Simulation summary

Task: estimate the AM05 result for ordered In0.6Al0.4N (space group I-4m2, tetragonal).
Answer: computed band gap 0.59 eV
Experiment gives In0.6Al0.4N (alloy, P63mc) an optical gap of 2.3 eV (film, 298 K, apparent gap, high residual carrier concentration, optical transmittance).

Q: What does GGA-PBE give for alpha-CdSO4 (space group Pmn21, orthorhombic) (+1.5% biaxial strain parallel to (001))?
A: The computed band gap is 2.96 eV.

Task: estimate the HSE06@PBE result for Ba1 O9 Sn3 Sr2 (space group P4/mmm, tetragonal) (+1.5% biaxial strain parallel to (001)).
Answer: computed band gap 2.65 eV

Task: estimate the GGA-PBE result for N6 Nb5 (space group P63/mcm, hexagonal) (-1% biaxial strain parallel to (10-10)).
Answer: computed band gap 0.00 eV

Q: What does rVV10 give for C2 Si1 W1 (space group P3m1, trigonal) (+1.5% shear deformation between [11-20] and [1-100])?
A: The computed band gap is 0.00 eV.

Task: estimate the HSE06 hybrid DFT result for an ultrathin sheet of Cl1 Cr1 O1 (isotropic in-plane strain of +0.8%).
Answer: computed band gap 3.35 eV

Q: What does GW (G₀W₀@PBE) give for Al2 Ga1 N3 (space group P3m1, trigonal)?
A: The computed band gap is 4.23 eV.
In the lab, Al2 Ga1 N3 (alloy, P63mc) shows a band gap of 4.87 eV (film, optical transmittance and reflectance).

Q: What does r2SCAN meta-GGA give for Fe2 Mn1 Ni12 Pt1 (space group R-3m, rhombohedral)?
A: The computed band gap is 0.00 eV.

Task: estimate the DFT-LDA result for Ga1 N2 Sb1 (space group P3m1, trigonal) (remark: doubtful: the gap is so narrow that the bands may be crossed or inverted).
Answer: computed band gap 0.04 eV

Q: What does r2SCAN meta-GGA give for CuWMoAl (space group F-43m)?
A: The computed band gap is 0.00 eV.

Task: estimate the B3LYP result for wurtzite AlN (space group P63mc, hexagonal).
Answer: computed band gap 6.24 eV
Experiment gives AlN (P63mc) a band gap of 6.1 eV.

Q: What does HSE06@PBE give for cubic K3Bi (space group Fm-3m)?
A: The computed band gap is 0.79 eV.

Q: What does GGA-PBEsol give for In1 O4 P1 (space group P3121, trigonal)?
A: The computed band gap is 3.17 eV.
Experiment gives In1 O4 P1 (orthorhombic, Cmcm) a band gap of 4.5 eV.

Q: What does HSE06@PBE give for Ge1 In2 Na2 S6 (space group Cc, monoclinic)?
A: The computed band gap is 3.25 eV.
When it is measured, the band gap is 3.17 eV (powder, 298 K, UV-vis diffuse reflectance).

Q: What does HSE06@PBE give for CdCl2 (space group R-3m)?
A: The computed band gap is 4.71 eV.
Experimentally, CdCl2 (R-3m) has a band gap of 6.4 eV (single crystal, near-normal-incidence reflectance).

Task: estimate the HSE06 hybrid DFT result for O5 Sn1 W1 (space group Amm2, orthorhombic).
Answer: computed band gap 1.23 eV

Task: estimate the DFT-LDA result for Br4 Cu1 Li1 Rb1 (space group I-4m2, tetragonal).
Answer: computed band gap 0.00 eV

Task: estimate the HSE06@PBE result for Al1 N1 O4 (space group P3121, trigonal).
Answer: computed band gap 7.85 eV

Task: estimate the PW91 result for C3 Si1 (space group Imm2, orthorhombic) (ε = +3% along [100], all other strain components zero).
Answer: computed band gap 0.83 eV

Task: estimate the HSE06@PBE result for rosiaite (PbSb2O6) (P = 4.5 GPa).
Answer: computed band gap 2.99 eV
Measurements on PbSb2O6 (P-31m) at ambient pressure find a band gap of 3.54 eV (powder, UV-vis diffuse reflectance).

Task: estimate the HSE06 hybrid DFT result for La1 Lu1 O8 V2 (space group I-4m2, tetragonal).
Answer: computed band gap 4.44 eV

Q: What does r²SCAN+rVV10 give for Ru2PtNiGe4 (space group Pm) (+1.6% biaxial strain in the (001) plane)?
A: The computed band gap is 0.00 eV.

Q: What does LAK give for simple cubic As?
A: The computed band gap is 0.00 eV.
In the lab, As (amorphous) shows a band gap of 1.18 eV (300 K).

Task: estimate the GGA-PBEsol result for O6 Sn1 Sr2 Ti1 (space group Pmm2, orthorhombic).
Answer: computed band gap 2.31 eV